Computed values

1. ordered In0.25Al0.75P (space group P3m1): PET-OMat-S (machine-learned potential) mean atomic volume 22.2 Å³/atom
2. ZrAl3-type InPd3 (space group I4/mmm), uniaxial [001] strain of +2%: HSE06 mean atomic volume 16.1 Å³/atom
3. CaSrSi (space group F-43m): LDA mean atomic volume 31.7 Å³/atom; vs experimental value: CaSrSi (Pnma): volume 30.63 Å³/atom (diffraction)
4. SnGdC (space group P4/nmm): r2SCAN mean atomic volume 21.8 Å³/atom
5. CdCu2GeSSe3 (space group Cm), under an applied pressure of 4 GPa: r2SCAN mean atomic volume 21.1 Å³/atom
6. YAgSe2 (space group P-3m1): r2SCAN mean atomic volume 24.1 Å³/atom
7. SnVO4 (space group Cmmm): r²SCAN+D3(BJ)-ATM mean atomic volume 10.9 Å³/atom
8. fct PtCo: PBEsol mean atomic volume 12.9 Å³/atom; vs experimental value: volume 13.34 Å³/atom (diffraction)